Formula & Symmetry & Theory & Remark & Result & experiment \\
\hline
La3US4 & Cmmm & DFT-PBE & - & maximum atomic magnetic moment μ$_{max}$ 2.29 μB; net magnetization 0.00 T; abs((N_↑ − N_↓)/(N_↑ + N_↓)) at E$_{F}$ 0.0 %; magnetic energy difference ΔE = E$_{other}$ − E$_{FM}$ (lowest-energy other order) -52 meV per magnetic atom & - \\
Mg$_{2}$Ni$_{3}$Bi & P6$_{3}$/mmc & DFT (r2SCAN) & - & E$_{form}$ -0.07 eV/atom & - \\
ZnCoO2 & Pmc21 & r2SCAN+U & - & V/N 11.9 A^3/atom & - \\
La$_{5}$IrPb$_{3}$ & P6$_{3}$/mcm & DFT (r2SCAN) & the crystal is unstable & ΔE for La(s) release 0.73 eV per La atom & - \\
Ba$_{2}$Ca(PO$_{4}$)$_{2}$ & C2/m & DFT (r2SCAN) & - & net magnetization 0.00 Bohr magnetons per atom & - \\
Sr$_{2}$BeCrN$_{4}$ & Cmc2$_{1}$ & DFT-PBEsol & - & net magnetization 0.00 Bohr magnetons per atom & - \\
La$_{2}$GeI$_{2}$ & P$\bar{3}$m1 & r2SCAN+rVV10 & - & V/N 37.7 A^3/atom & volume 37.29 Å³/atom (diffraction) \\
Na$_{3}$MnCl$_{6}$ & P2$_{1}$/c & r2SCAN+U & - & V/N 22.8 A^3/atom & - \\
TlTaN$_{2}$ & R$\bar{3}$m & r2SCAN+rVV10 & - & E$_{form}$ -0.65 eV/atom & - \\
Ba$_{4}$Cu$_{2}$InVO$_{10}$ & Fmm2 & DFT (r2SCAN) & - & maximum atomic magnetic moment μ$_{max}$ 0.52 μB; net magnetization 0.00 T; magnetic energy difference ΔE = E$_{other}$ − E$_{FM}$ (lowest-energy other order) -94 meV per magnetic atom & - \\
Eu$_{3}$Pt$_{4}$In$_{2}$ & C2/c & DFT-PBE & - & density ρ 11.72 g/cc; energy above the convex hull of competing phases 69 meV/atom; cohesive energy of the solid 4.45 eV/atom; electronic density of states at the Fermi level N(E$_{F}$) 0.95 per eV per atom & - \\
2H-SnS2 & P-3m1 & r2SCAN+rVV10 & - & theoretical energy gap of a single layer in vacuum 1.95 eV & - \\
Ba$_{2}$ZnUO$_{6}$ & Fm$\bar{3}$m & DFT (r2SCAN) & - & K$_{0}$ 122 GPa & - \\
Nb$_{8}$Sb & R$\bar{3}$ & DFT-PBE & - & net magnetization 0.00 Bohr magnetons per atom & - \\
La$_{2}$Os$_{3}$B$_{5}$ & C2 & DFT (r2SCAN) & - & net magnetization 0.00 Bohr magnetons per atom & - \\
Nb$_{2}$Co$_{3}$Ga$_{2}$ & R3m & DFT (r2SCAN) & - & E$_{form}$ -0.29 eV/atom & - \\